First-principles data

With LDA, we obtain for RbSe<sub>3</sub>Br [R3m] a lowest ω<sub>opt</sub>(Γ) (< 0 if imaginary) of -47.63 cm^-1.

With r2SCAN, we obtain for SrRuCuSi<sub>2</sub> [I-4m2] an electron-phonon resistivity at 300 K of 43.8 μΩ·cm.

With rVV10, we obtain for PdTeO<sub>3</sub> [P2<sub>1</sub>/m] (under biaxial strain of +0.5% in the (001) plane) a strain-induced change in total energy of 0.100 meV per atom and an average in-plane normal stress (+ tensile, − compressive) of 0.186 GPa.

With r2SCAN, we obtain for In<sub>4</sub>N<sub>3</sub>Sb [Pmm2] a lowest ω<sub>opt</sub>(Γ) (< 0 if imaginary) of 56.09 cm^-1.

Calculations on PdAuAgIn [I-4m2] with r2SCAN-L yield an atomic volume of 17.8 A^3/atom.

With PBEsol, we obtain for RuPd5 [P-62m] (+1.5% uniaxial strain along [11-20]) (remark: without LO-TO splitting) a highest Γ-point phonon frequency of 230 cm^-1.

With PBEsol, we obtain for NbAuPd [Cmme] (remark: doubtful: it relaxed to a cell whose proportions differ from the given one's by over 8%) a formation enthalpy of -0.14 eV/atom.

Calculations on CdRuF<sub>6</sub> [R-3] with r2SCAN yield a net magnetic moment μ of 0.25 Bohr magnetons per atom.

Calculations on Ba<sub>3</sub>O<sub>2</sub>S [P-3m1] with MACE-MPA-0 (machine-learned potential) yield a formation enthalpy of -2.35 eV/atom.

Calculations on L10 CoPt with r2SCAN+SOC yield a mean density of states in a window of roughly ±0.2 eV centred on E<sub>F</sub> of 0.790 states/eV per atom, a highest spin moment of any atom of 2.136 Bohr magnetons and a maximum absolute local orbital moment of 0.103 Bohr magnetons. As measured, it has an ordered moment of 1.7 μB (for Co, on a powder).

With r2SCAN, we obtain for Ba2Sr2CaO5 [Cm] an atomic volume of 18.2 A^3/atom.

Calculations on NbAs2 [C2/m] (+1.5% biaxial strain in the (001) plane) with HSE06 yield a theoretical E<sub>gap</sub> of 0.00 eV. Experiment gives unstrained NbAs2 (C2/m) a band gap of 0 eV (a metal, no gap).

With r2SCAN, we obtain for ordered Zn<sub>0.2</sub>Cd<sub>0.8</sub>S<sub>0.4</sub>Te<sub>0.6</sub> [R3m] an atomic volume of 29.8 A^3/atom.

With PBEsol, we obtain for LaSb2B2N [I4/mmm] a formation enthalpy of -0.11 eV/atom.

Calculations on CaMgAsI [R-3m] with r2SCAN+D3(BJ) (remark: without LO-TO splitting) yield a highest Γ-point phonon frequency of 298 cm^-1.

With HSE06, we obtain for Hf<sub>4</sub>PdGa [I422] a formation enthalpy of -0.45 eV/atom.

Calculations on Sr<sub>3</sub>Ti<sub>2</sub>SnO<sub>9</sub> [P-3m1] (under uniaxial strain of -3.6% in the [11-20] direction, other dimensions fixed) with r2SCAN yield a strain-induced change in total energy of 17.72 meV per atom and a longitudinal stress in uniaxial tension (+) or compression (−) of -13.19 GPa.

With PET-OMat-S (machine-learned potential), we obtain for TaWRu4Rh2 [P4/mmm] (remark: without LO-TO splitting) a highest Γ-point phonon frequency of 222 cm^-1.

With MACE-MPA-0+D3(BJ) (machine-learned potential), we obtain for Zr2N2S [P-3m1] (-2.4% uniaxial strain along [0001]) a strain-induced change in total energy of 6.286 meV per atom and a longitudinal stress in uniaxial tension (+) or compression (−) of -5.692 GPa.

With PET-MAD-S 1.6 (machine-learned potential), we obtain for WAl [Cmcm] a lowest ω<sub>opt</sub>(Γ) (< 0 if imaginary) of -70.14 cm^-1.

With GFN1-xTB (tight binding), we obtain for InGa2P3 [P3m1] (+1.6% biaxial strain in the (0001) plane) a strain-induced change in total energy of 5.067 meV per atom and an average in-plane normal stress (+ tensile, − compressive) of 2.124 GPa.

Calculations on Pd<sub>2</sub>P [Fm-3m] with PET-OMat-S (machine-learned potential) yield a formation enthalpy of -0.43 eV/atom.

Calculations on BaNi<sub>3</sub>O<sub>4</sub> [Cmmm] with optB86b-vdW yield a net magnetic moment μ of 0.25 Bohr magnetons per atom.

With rSCAN, we obtain for ZrAuCuAl [F-43m] a mean density of states in a window of roughly ±0.2 eV centred on E<sub>F</sub> of 0.334 states/eV per atom and an average Fermi velocity of 6.760 10⁵ m/s.